Q: What does HSE12s give for Mg₂RuAl (P6₃/mmc)?
A: The calculated band gap is 0.00 eV.

Task: estimate the PBEsol result for Cu₂AgZn (P4/mmm).
Answer: bulk modulus 137 GPa

Task: estimate the optB88-vdW result for ZrBiSe (Immm).
Answer: density of states within about 0.2 eV of the Fermi level 0.254 states/eV per atom

Q: What does PBEsol give for LaLuV₂O₈ (I4̄m2) (remark: without LO-TO splitting)?
A: The top optical phonon is 899 cm⁻¹.

Q: What does r2SCAN give for lead metatantalate (P4/mmm) (+2.25% strain along [001], no Poisson relaxation) (remark: doubtful: two programs disagree under PBEsol)?
A: The lowest optical phonon at the zone centre (negative if imaginary) is -110.3 cm⁻¹.

Q: What does r2SCAN give for AuAsO4 (C2/c)?
A: The calculated band gap is 2.37 eV.

Task: estimate the r2SCAN result for ferroelectric lithium metaniobate (R3c) (under an applied pressure of 12 GPa).
Answer: mean lattice thermal conductivity at 300 K 8.509 W/(m K), lattice thermal conductivity across the c axis at 300 K 7.817 W/(m K), lattice thermal conductivity along the c axis at 300 K 9.892 W/(m K) and mean lattice thermal conductivity at 300 K with a single isotope of each element 8.527 W/(m K)
When LiNbO3 (R3c) at ambient pressure is measured, the thermal conductivity is 0.042 W/(cm K) (300 K), the thermal conductivity is 4.5 W/(m K) (single crystal, in the basal plane, 300 K) and the thermal conductivity is 4.4 W/(m K) (single crystal, along c, 300 K).

Task: estimate the PBEsol result for Mn₄Al₃Si (P4/mmm) (+2.25% (001) biaxial strain).
Answer: net moment 0.77 μB per atom

Q: What does r2SCAN give for A15 Nb₃Pt?
A: The volume is 17.3 Å³ per atom.
Experiment gives Nb3Pt (Pm-3n) a volume of 17.16 Å³/atom (diffraction).

Task: estimate the WC result for BaSrAuAg (F-43m) (remark: without LO-TO splitting).
Answer: top optical phonon 119 cm⁻¹

Q: What does PET-OMat-S+D3(BJ) (machine-learned potential) give for BeCdSe2 (P-4m2)?
A: The mean lattice thermal conductivity at 300 K is 10.09 W/(m K), the lattice thermal conductivity across the c axis at 300 K is 11.45 W/(m K), the lattice thermal conductivity along the c axis at 300 K is 7.369 W/(m K) and the mean lattice thermal conductivity at 300 K with a single isotope of each element is 10.60 W/(m K).

Q: What does PBEsol give for NaIn2GaI4 (P2/m) (+1.5% uniaxial strain along [001], other dimensions held)?
A: The lowest optical phonon at the zone centre (negative if imaginary) is 23.20 cm⁻¹.

Task: estimate the PBEsol result for SrHg₂Al₂ (I4/mmm).
Answer: lowest optical phonon at the zone centre (negative if imaginary) 52.14 cm⁻¹

Task: estimate the r2SCAN result for Mn2Ru4Al3In3 (I4/mmm) (remark: without LO-TO splitting).
Answer: top optical phonon 316 cm⁻¹

Task: estimate the HSE12s result for LaNiGe₂ (R3̄m).
Answer: density of states within about 0.2 eV of the Fermi level 0.295 states/eV per atom and mean Fermi velocity 6.670 10⁵ m/s

Task: estimate the rigid-ion Morse (force field) result for CaZn₅O₆ (C222).
Answer: lowest optical phonon at the zone centre (negative if imaginary) 119.9 cm⁻¹

Q: What does PBEsol give for FrRuF₆ (R3̄) (remark: doubtful: two programs disagree under PBEsol)?
A: The energy of formation is -2.14 eV per atom.

Q: What does r2SCAN give for CuAgHgSnSe₄ (I4̄)?
A: The energy of formation is -0.32 eV per atom.

Q: What does r2SCAN give for Ga₂AlPSb₂ (P3m1) (+2% (101̄0) biaxial strain)?
A: The density of states within about 0.2 eV of the Fermi level is 0.027 states/eV per atom, the energy relative to the unstrained cell is 8.150 meV/atom and the mean in-plane stress, positive in tension is 2.438 GPa.

Q: What does r2SCAN+rVV10 give for vanadium aluminium carbide (R3̄m)?
A: The volume is 12.0 Å³ per atom.

Task: estimate the r2SCAN+D3(BJ)-ATM result for Cu₂InAlSe₃S (P1).
Answer: hole mass (harmonic mean over directions) 0.436 m_e and energy of mixing from Cu2InAlS4 and Cu2InAlSe4 in the I-4 structure 2.770 meV/atom

Task: estimate the HSE06 result for Ta₈Co₂SiGe (P422).
Answer: energy of formation -0.33 eV per atom

Q: What does r2SCAN give for TiNbS3Se (Cm)?
A: The density of states within about 0.2 eV of the Fermi level is 0.431 states/eV per atom.

Q: What does PBEsol give for HfW4VN6 (P3m1) (remark: not the ground state; doubtful)?
A: The energy of formation is -0.47 eV per atom.